Simulation summary

When BaCoBeAs2 (space group I-4m2) is calculated with PBE, the formation enthalpy is -0.54 eV atom⁻¹.
We ran r2SCAN on Rb₃LaF₆ (space group P4₂/mcm) and found that its formation enthalpy is -3.50 eV atom⁻¹.
Experimentally, Cs2ZrCl6 (Fm-3m) has a formation enthalpy of -1992 kJ/mol (298 K). We ran HSEsol on vacancy-ordered double perovskite Cs₂ZrCl₆ and found that its formation enthalpy is -2.20 eV atom⁻¹.
We ran r2SCAN on CuFeF₆ (space group P2/c) and found that its formation enthalpy is -2.15 eV atom⁻¹.
When Na₂IrO₃ (space group C2/m) is calculated with r2SCAN, the formation enthalpy is -1.37 eV atom⁻¹.
When Rb₅Co₂S₅ (space group P2₁/m) is calculated with r2SCAN, the formation enthalpy is -0.96 eV atom⁻¹.
We ran PBE on Ir3Al3Si4 (space group Im-3m) and found that its formation enthalpy is -0.64 eV atom⁻¹.
When KCuFe2Se4 (space group P2) is calculated with r2SCAN, the formation enthalpy is -0.66 eV atom⁻¹.
Experiment gives BiSBr (Pnma) a formation enthalpy of -0.5811 eV/atom (powder, 298 K, decomposition pressure measurements). When demicheleite-(Br) (BiSBr) is calculated with r2SCAN+D4, the formation enthalpy is -0.65 eV atom⁻¹.
When Mg₅Ag (space group P6₃/mmc) is calculated with r2SCAN, the formation enthalpy is -0.02 eV atom⁻¹.
Experimentally, SrWO4 (I41/a) has a formation enthalpy of -1639 kJ/mol, or -2.832 eV/atom (298 K, Barin's thermochemical tables). When SrWO₄ (space group I4₁/amd) is calculated with r2SCAN, the formation enthalpy is -2.84 eV atom⁻¹.
When Pt2Te3 (space group Pmmn) is calculated with optB86b-vdW, the formation enthalpy is -0.12 eV atom⁻¹.
We ran r2SCAN on KTlI₂ (space group P6̄m2) and found that its formation enthalpy is -1.17 eV atom⁻¹.
We ran r2SCAN on Ce₂PdN₂H₂ (space group I4/mmm) and found that its formation enthalpy is -1.07 eV atom⁻¹.
We ran r2SCAN on Sr3AgFe2O8 (space group Pmm2) and found that its formation enthalpy is -2.08 eV atom⁻¹.
We ran r2SCAN on Sc₂Pt₂Sn (space group P3m1) and found that its formation enthalpy is -1.18 eV atom⁻¹.
As measured, CuO (C2/c) has a formation enthalpy of -155 kJ/mol, or -0.803 eV/atom (298 K, rounded value given as exercise data). We ran r2SCAN on CuO (space group P4/mbm) and found that its formation enthalpy is -0.71 eV atom⁻¹.
We ran PBE on Tm₂MgS₄ thiospinel and found that its formation enthalpy is -1.92 eV atom⁻¹.
When ZnFeO₂ (space group C2/m) is calculated with r2SCAN+U, the formation enthalpy is -1.50 eV atom⁻¹.
When U2Ti (space group P6/mmm) is calculated with r2SCAN, the formation enthalpy is -0.10 eV atom⁻¹.
When Sr₂LaTaO₆ (space group R3̄) is calculated with HSE06, the formation enthalpy is -3.18 eV atom⁻¹.
When Fe₂ZrF₁₀ (space group P6̄m2) is calculated with r2SCAN, the formation enthalpy is -3.12 eV atom⁻¹.
We ran r2SCAN on Bi₂SiO₅ (space group Aem2) (no spin) and found that its formation enthalpy is -1.97 eV atom⁻¹.
When Li5SiN3 (space group C2) is calculated with PBE, the formation enthalpy is -0.74 eV atom⁻¹.
When Mn₂CoNi (space group P4/mmm) is calculated with r2SCAN, the formation enthalpy is -0.25 eV atom⁻¹.
We ran r2SCAN+rVV10 on ThHfBr₈ (space group I4̄m2) and found that its formation enthalpy is -1.68 eV atom⁻¹.
We ran r2SCAN+rVV10 on CaPt₂O₄ (space group P4₂/mmc) and found that its formation enthalpy is -1.35 eV atom⁻¹.
When BaPdPtSb2 (space group I4/mmm) is calculated with r2SCAN, the formation enthalpy is -0.88 eV atom⁻¹.
We ran r2SCAN+rVV10 on RbScF₄ (space group P4/mmm) and found that its formation enthalpy is -3.88 eV atom⁻¹.
We ran r2SCAN on Sr₂MnCrO₆ (space group P1̄) and found that its formation enthalpy is -2.63 eV atom⁻¹.
When WTcCl₆ (space group C2) is calculated with r2SCAN+U+rVV10, the formation enthalpy is -0.97 eV atom⁻¹.
We ran r2SCAN on LaOHSe (space group P4/nmm) and found that its formation enthalpy is -2.15 eV atom⁻¹.